DFT results

We ran GGA-PBEsol on rock-salt ScP (Fm3̄m) (pressure: 16 GPa) and found that its lattice parameter along the a axis is 5.040 angstrom, its D_calc is 3.939 g/cm³, its average distance from each atom to its closest neighbor is 2.520 angstrom, its smallest first-neighbour distance of phosphorus is 2.520 angstrom, its distance from P to its farthest first-shell neighbor is 2.520 angstrom and its relative volume variation is -11.51 %. Experiment gives ScP (Fm-3m) at ambient pressure a = 5.312 Å (diffraction). Experiment gives ScP (NaCl type, Fm-3m) at ambient pressure a density of 3.365 g/cm³ (powder, x-ray density).
When intermetallic RhNiAl₂ (P4/mmm) is calculated with GGA-PBEsol, the mean atomic volume is 12.5 Å³/atom.
We ran GGA-PBEsol on B1 PbS (pressure: 3 GPa) and found that its bulk elastic modulus is 73 GPa. In the lab, PbS (cubic, Fm-3m) at ambient pressure shows a bulk modulus of 62 GPa (polycrystal, 293 K).
When ordered Ga₀.₅Al₀.₅As (R3̄m) is calculated with DFT-LDA, the formation energy per atom is -0.14 eV per atom.